Formula; Symmetry; System; Functional; Result; measured
wurtzite boron monoarsenide; P63mc, #186; -; MACE-MPA-0 (machine-learned potential); volume 14 Å³ per atom; BAs (F-43m): volume 13.63 Å³/atom (diffraction)
Hf1 O4 Zn2; I41/amd, #141; N_O, site fraction 1/16; PBEsol; substitution energy 4.9 eV; -